DFT results

1. cubic PbTiO3 [Pm-3m]: GW (G0W0@PBE) calculated direct gap Eg,dir 2.842 eV
2. InSe (indium monoselenide), atomically thin sheet, both in-plane lattice constants changed by +2.4%: GGA-PBE strain energy Es 6.741 meV atom⁻¹, average in-plane stress (tensile positive) 1.396 N/m
3. Ag2NbO6Ta [R3], (0001) in-plane biaxial strain of +1.2%: HSE06@PBE calculated direct gap Eg,dir 3.867 eV
4. ordered Ge0.25Si0.75 [Cm], +0.5% [100] uniaxial strain: Tersoff (force field) volume per atom 21 A^3/atom
5. SiO2 (silica) [Ima2]: DFT-LDA calculated direct gap Eg,dir 5.811 eV [experimental value: SiO2 (P42/mnm): optical gap 8.75 eV (single crystal, 290 K, optical absorption threshold)]
6. Cu2BiSbTe4 [P21/m]: HSE calculated direct gap Eg,dir 1.105 eV
7. GaMg3P [Pm-3m]: PET-MAD-S 1.6 (machine-learned potential) polycrystalline longitudinal elastic wave velocity vl 5.333 km s⁻¹, transverse sound velocity vt of the polycrystalline aggregate 2.821 km s⁻¹, Debye characteristic temperature from elastic data 331.6 K
8. GaInNSb [Pmc21], -1% [001] uniaxial strain: GGA-PBEsol volume per atom 21 A^3/atom
9. CCu3Te [Amm2], lattice fixed to that of Cu3CSe: GGA-PBE DOS within ~0.2 eV of EF 0.505 states/eV per atom
10. Al2Ge3Li2O12Si [P1], +1.6% [100] uniaxial strain: GGA-PBE volume per atom 11 A^3/atom
11. Al5IrRh4 [P4/m]: BLYP (remark: doubtful: it includes the strain energy of another functional's geometry) enthalpy of formation -1.0 eV atom⁻¹
12. Au3Pd5Sn8 [Pm]: LDA+SOC calculated electronic band gap 0.0 eV
13. L10 iron palladium [P4/mmm]: SCAN net magnetic moment μ 1.7 Bohr magnetons per atom [experimental value: Fe0.5Pd0.5 (alloy, Fm-3m): saturation moment per atom 1.586 μB]
14. Al2N6Sc3Y [Pmm2]: MACE-MPA-0 (machine-learned potential) wavenumber of the lowest-lying optical phonon at the Brillouin zone centre (negative if imaginary) -196.6 cm-1
15. Hf3S8Sn [P-4m2]: MACE-MPA-0 (machine-learned potential) wavenumber of the lowest-lying optical phonon at the Brillouin zone centre (negative if imaginary) -33.17 cm-1
16. Al5GaP6 [Cm], -1.6% [010] uniaxial strain: GGA-PBEsol maximum first-shell Al–neighbour separation r_max 2.370 Å, mean transverse strain ε_trans 0.411 %